Compound & Symmetry & System & expt. & Method & Remark & Result \\
\hline
ε-iron & - & - & - & TPSS & doubtful: it includes the strain energy of another functional's geometry & energy relative to the bcc structure 251.8 meV/atom \\
S2 Se2 Sn1 V1 & P3m1 & +2.25% (0001) biaxial strain, out-of-plane dimension fixed & - & PBE+D3(BJ) & - & mean distance to the nearest neighbour 2.555 Å; shortest distance from Sn to its first shell of neighbours 2.567 Å; longest distance from Sn to its first shell of neighbours 2.569 Å \\
Mo1 N2 V1 & P4/mmm & under an applied pressure of 9 GPa & - & GGA-PBEsol & - & volume 9.0 Å³/atom \\
YCr4Fe8 & I4/mmm & - & - & GGA-PBE & - & formation energy 0.00 eV/atom \\
ZrNCl (zirconium nitride chloride) & R-3m & (0001) biaxial strain, ε = -3% & - & DFT-LDA & - & electron effective mass 0.77 m_e \\
ZrNb7 & P2/m & -0.75% biaxial strain in the (100) plane & - & GFN1-xTB (tight binding) & doubtful: the cell isn't fully relaxed & volume 20.6 Å³/atom \\
litharge (lead(II) oxide) & - & - & smallest direct gap = 2.84 eV (300 K, optical absorption) & GW (G0W0@PBE) & - & calculated smallest direct gap 2.321 eV \\
InScAl2N4 & Cm & - & - & vdW-DF2 & - & calculated band gap 1.88 eV \\
Al1 La2 O6 Ru1 & P4/mmm & - & - & GGA-PBE & - & density of states within about 0.2 eV of the Fermi level 0.310 states/eV per atom; spin polarisation near the Fermi level -19.67 % \\
ordered Hf0.75Zr0.25O2 & Pmm2 & - & - & GGA-PBEsol & - & formation energy -3.62 eV/atom \\
CsCdClI2 & Pmmm & +1% biaxial strain in the (010) plane & - & GGA-PBE & - & volume 39.6 Å³/atom \\
chalcopyrite magnesium silicon nitride & - & - & MgSiN2 (Pna21): band gap = 5.6 eV (X-ray emission and absorption) & DFT-LDA & - & calculated band gap 3.39 eV \\
ω-niobium & P6/mmm & - & - & PET-MAD-S 1.6 (machine-learned potential) & - & lowest optical phonon at the zone centre (negative if imaginary) -148.9 cm⁻¹ \\
Mo2ReS3Se3 & - & sheet, +1.5% biaxial strain in its plane & - & r²SCAN & doubtful: the average over energy may be far from the value at the Fermi level itself, and can even change the other way & density of states within about 0.2 eV of the Fermi level 0.354 states/eV per atom \\
Hf2 O8 Si1 Zr1 & R3m & - & - & MACE-MPA-0 (machine-learned potential) & - & volume 10.3 Å³/atom \\
K6 Nb1 Sb1 Se8 & R3 & - & - & r²SCAN & - & lattice constant a 11.68 Å; lattice constant c 13.24 Å; density 3.443 g/cm³; mean distance to the nearest neighbour 2.772 Å \\